At the r2SCAN level, Si2GeO6 (space group No. 21) (+2% biaxial strain in the (001) plane) (remark: doubtful) shows a hole effective mass (harmonic mean over directions) of 2.813 m₀ and a ΔE vs. the undeformed cell of 4.068 meV atom⁻¹.
According to PBE, zinc-blende ZnS (space group F-43m) (+3% biaxial strain in the (001) plane, other dimensions held) has a ⟨dNN⟩ of 2.401 Å, a shortest S nearest-neighbour distance of 2.401 Å and a d_max from S to its first coordination shell of 2.401 Å.
According to PBEsol, YSc2GaN4 (space group No. 99) (remark: doubtful: it includes the strain energy of another functional's geometry) has a ΔEf of -1.44 eV/atom.
At the PBEsol level, NaCl-type AlSb shows a calculated energy gap of 0.00 eV. Measurements on AlSb (cubic, F-43m) find a band gap of 1.62 eV (298 K).
At the r2SCAN level, ThO2 (space group No. 225) (-1% biaxial strain in the (001) plane) shows a V/N of 14.4 Å³/atom. In experiments on unstrained ThO2 (Fm-3m), the volume is 14.63 Å³/atom (diffraction).
At the TASK level, Sn4S2SeTe (space group No. 25) shows a CBM effective mass of 0.23 m₀.
According to mBJ, SnSi3O8 (space group No. 81) has a calculated lowest direct bandgap of 6.051 eV.
At the PBE+D3(BJ) level, AuAlSTe (space group No. 160) shows a cell parameter a of 4.209 Å, a c lattice constant of 19.86 Å, a theoretical density of 6.272 g cm⁻³ and a ⟨dNN⟩ of 2.386 Å.
At the MACE-MPA-0 (machine-learned potential) level, In3Na5O4 (space group I4/mmm) shows a ΔEf of -1.03 eV/atom.
According to HSE03, graphite (C) (space group No. 194) has a calculated energy gap of 0.00 eV. Experimentally, C (P63/mmc) has a band gap of 0.0 eV (graphite, 0 K).
According to TPSS, Ge3Si3Sb8 (space group Pm) (remark: doubtful) has a DOS within ~0.4 eV of EF of 0.301 states/eV per atom.
At the r2SCAN level, YScAlN3 (space group No. 8) (+3% uniaxial strain along [010]) (remark: doubtful) shows a CBM effective mass of 0.33 m₀.
At the PBE level, InAlO3 (space group No. 160) shows a GH of 85.17 GPa, a polycrystalline Young's modulus (Hill) of 220.7 GPa, an elastic stiffness constant C11 of 280.7 GPa, an elastic stiffness constant C12 of 138.5 GPa and an elastic stiffness constant C13 of 120.4 GPa.
At the vdW-DF-C09 level, BaAg2ZrTe4 (space group No. 35) (at 2 GPa) shows a calculated lowest direct bandgap of 0.938 eV.
According to PBEsol, Cd4HgTe5 (space group No. 160) has a calculated energy gap of 0.19 eV. Measurements on Cd4HgTe5 (alloy, F-43m) find a band gap of 1.05 eV (300 K, optical transmission).
At the LDA level, ZrVCSn (space group No. 156) shows a DOS within ~0.2 eV of EF of 1.149 states/eV per atom and an average Fermi velocity of 1.998 10⁵ m/s.
According to r2SCAN, Ge4SSe3 (space group No. 123) has a softest optical mode frequency at q = 0 (negative if unstable) of -142.5 1/cm.
According to r2SCAN, Ni3Cu3Sn2 (space group No. 6) (-1% uniaxial strain along [100]) has a V/N of 13.1 Å³/atom.
At the PET-OMAD-S (machine-learned potential) level, CsGeI2Br (space group Pmmm) (+2% biaxial strain in the (001) plane, other dimensions held) (remark: without LO-TO splitting) shows a highest optical phonon frequency at Γ of 134 1/cm.
At the PBE level, BaNiSnTe4 (space group No. 82) (-0.75% biaxial strain in the (001) plane) shows a V/N of 31.9 Å³/atom.
According to Stillinger-Weber (force field), Zn2SeTe (space group No. 6) (-2.25% biaxial strain in the (001) plane) has a V/N of 24.9 Å³/atom.
At the PBEsol level, TaVO5 (space group No. 107) (at 4 GPa) shows a cell parameter a of 5.074 Å, a c lattice constant of 8.987 Å, a theoretical density of 4.476 g cm⁻³ and a ⟨dNN⟩ of 1.782 Å.
At the GFN1-xTB (tight binding) level, GaIn3N4 (space group Pm) (-1% biaxial strain in the (001) plane) shows a ΔE vs. the undeformed cell of 1.528 meV atom⁻¹ and a ⟨σ∥⟩ (tension positive) of -1.404 GPa.
According to PBE, Tm2MnC4 (space group Ibam) has a ΔEf of -0.29 eV/atom.
According to PBEsol, gamma-TaNO (+0.8% uniaxial strain along [100]) has a calculated lowest direct bandgap of 2.379 eV. When unstrained TaNO (C2/m) is measured, the smallest direct gap is 2.59 eV (powder, optical).
According to MACE-MPA-0 (machine-learned potential), CsPbSnI5 (space group Fmmm) (remark: without LO-TO splitting) has a highest optical phonon frequency at Γ of 132 1/cm.
According to PBE, Cd2ZnSe3 (space group No. 156) has a V/N of 27.5 Å³/atom.
At the PBEsol level, GeSi9 (space group No. 8) shows a CBM effective mass of 0.26 m₀.
According to PET-OMat-S (machine-learned potential), InGaO3 (space group No. 161) has a V/N of 11.5 Å³/atom. Experiment gives InGaO3 (P63/mmc) a volume of 11.42 Å³/atom (diffraction).
According to PBEsol, tetragonal perovskite PbVO3 (spins ferromagnetic) has a V/N of 13.3 Å³/atom. Measurements on PbVO3 (P4mm) find a volume of 13.45 Å³/atom (90 K, diffraction).
At the PBE level, B2 WMo (space group Pm-3m) (remark: without LO-TO splitting) shows a highest optical phonon frequency at Γ of 182 1/cm.
According to HSE06@PBE, wurtzite ZnSe (space group P63mc) has a calculated lowest direct bandgap of 2.337 eV. Experiment gives it a band gap of 2.8 eV (wurtzite, 300 K, direct).